Simulation summary

compound  space group  case  measured  functional  remark  result
MoSi2O7  Cc  -  -  r2SCAN meta-GGA  -  modulus of elasticity in shear 26 GPa; elastic modulus 54 GPa
W7Ge2  I4/mmm  -  -  r2SCAN meta-GGA  -  mean atomic volume 16 Å³/atom
Ca8Ga12O25(O2)  Amm2  -  -  r2SCAN meta-GGA  -  self-trapped hole (STH) level above Ev 2.84 eV; hole self-trapping energy 1.40 eV; O-site self-trapped hole (STH) level above the valence band edge 2.84 eV
Ca3GeTe4  R3m  -  -  r²SCAN+rVV10  -  bulk modulus B 37 GPa
HoErOs2B4  P21/m  (100) surface  -  r²SCAN+rVV10  -  surface energy γ 2.8 J/m2
NaAcTe2 (0001)  R-3m  -  -  band alignment in G0W0 (on r²SCAN's bands)  about 0.9 eV more on a face of like energy  IP (G0W0) 4.94 eV; one-shot GW electron affinity at the most stable facet 2.17 eV
Mg3VO4  P2/c  -  -  r²SCAN+U  -  bulk modulus B 171 GPa
W2Pt2C  P63/mmc  -  -  r2SCAN meta-GGA  -  mean atomic volume 14 Å³/atom
BeCdPo2  I-42d  -  -  r²SCAN+rVV10  -  modulus of elasticity in shear 20 GPa; elastic modulus 52 GPa
PrAlO3 (praseodymium orthoaluminate)  Pm-3m  -  PrAlO3 (R-3c): volume 10.78 Å³/atom (diffraction)  r2SCAN meta-GGA  -  mean atomic volume 11 Å³/atom
BaZn3Al2  Pnma  neutral vacant zinc site (Va_Zn)  -  r2SCAN meta-GGA  -  vacancy-induced change in total magnetic moment 0.00 μB
CuSc2Hf2N5 (0001)  R-3m  -  -  r2SCAN meta-GGA  -  ionization energy 4.6 eV
Bi3Sc3Mo2Se10S3  P312  -  -  HSE06+D3  -  mean atomic volume 23 Å³/atom
AlN  Pm-3n  -  AlN (P63mc): formation enthalpy -76.1 kcal/mol (298 K, dissociation pressure)  r2SCAN meta-GGA  -  heat of formation -1.5 eV/atom
BaMg2Bi2 (01-11)  P-3m1  -  -  r²SCAN+rVV10  -  ionization energy 3.8 eV
Pt5GaAs (001)  P4/mmm  -  -  r2SCAN meta-GGA  on (001), with the saddle 0.38 eV below the gas  H2S dissociation barrier starting from the gas-phase molecule at the r2SCAN level 0.00 eV
Mg2CdTe3  Cmc21  -  -  r²SCAN+rVV10  -  heat of formation -0.9 eV/atom
TiNbSi4  F222  -  -  r²SCAN+rVV10  -  mass density 4.93 g/cc; formation energy with respect to competing phases 9 meV/atom; atomisation energy per atom 5.72 eV/atom; density of states at the Fermi level 0.23 per eV per atom
Nb4Os4SnSb3  P-43m  -  -  r2SCAN meta-GGA  -  calculated energy band gap 0.0 eV
FeNi3  P4/mmm  -  -  r2SCAN meta-GGA  -  mass density 8.88 g/cc; formation energy with respect to competing phases 86 meV/atom; atomisation energy per atom 4.70 eV/atom; density of states at the Fermi level 1.15 per eV per atom
Ni6Ta2Mo2O17  R32  -  -  r²SCAN+U+rVV10  -  modulus of elasticity in shear 48 GPa; elastic modulus 122 GPa
Cs2CuVSe4  Fddd  start: r²SCAN  -  GW (G₀W₀@r²SCAN)  -  calculated energy band gap 2.1 eV
LiRhZn2  Fm-3m  -  -  r2SCAN meta-GGA  -  net magnetization 0.0 μB per atom
Ca3Al2O6  I4/mmm  N on O's site  -  the study of a defect (r²SCAN, against HSE06's band edges)  -  defect formation energy for a midgap Fermi level, minimized over the allowed atomic chemical potentials 1.82 eV